We ran AM05 on rhombohedral In5Al2P4As3 [R3m] (remark: doubtful: it includes the strain energy of another functional's geometry) and found that its formation energy is -0.25 eV per atom.
When rhombohedral Mg7SeTe6 [R-3m] is calculated with DFT (LDA), the formation energy is -0.85 eV per atom.
When BaTaSbO6 [F-43m] is calculated with DFT-PBEsol, the formation energy is -2.45 eV per atom.
When 19H-SiC [P3m1] is calculated with PET-OMAD-S (machine-learned potential), the formation energy is -0.27 eV per atom. As measured, SiC (3C, F-43m) has a formation enthalpy of -62.7 kJ/mol (298 K).
We ran PBEsol+D3(BJ) on PbSnP2 [R3m] (remark: doubtful: it includes the strain energy of another functional's geometry) and found that its formation energy is 0.19 eV per atom.
When TiSn3S7Se [P3m1] is calculated with PBE+D3(BJ), the formation energy is -0.69 eV per atom.
When tetragonal RuNbMo2O10 [P4mm] is calculated with LAK (remark: doubtful: it includes the strain energy of another functional's geometry), the formation energy is -2.14 eV per atom.
When tetragonal PdInSi [I4mm] is calculated with DFT-PBEsol, the formation energy is -0.17 eV per atom.
When orthorhombic InNbO4 [Cmmm] is calculated with DFT-PBEsol, the formation energy is -2.27 eV per atom.
We ran DFT-PBEsol on B2 TiCu and found that its formation energy is -0.03 eV per atom. Experiment gives TiCu (P4/nmm) a formation enthalpy of -22.25 kJ/mol (calorimetry).
When Ba2HfZrSe6 [P-3m1] is calculated with DFT-PBE (remark: doubtful: it includes the strain energy of another functional's geometry), the formation energy is -1.60 eV per atom.
When orthorhombic HfFeH2 [Cmmm] is calculated with DFT (LDA) (remark: doubtful: it includes the strain energy of another functional's geometry), the formation energy is -0.42 eV per atom.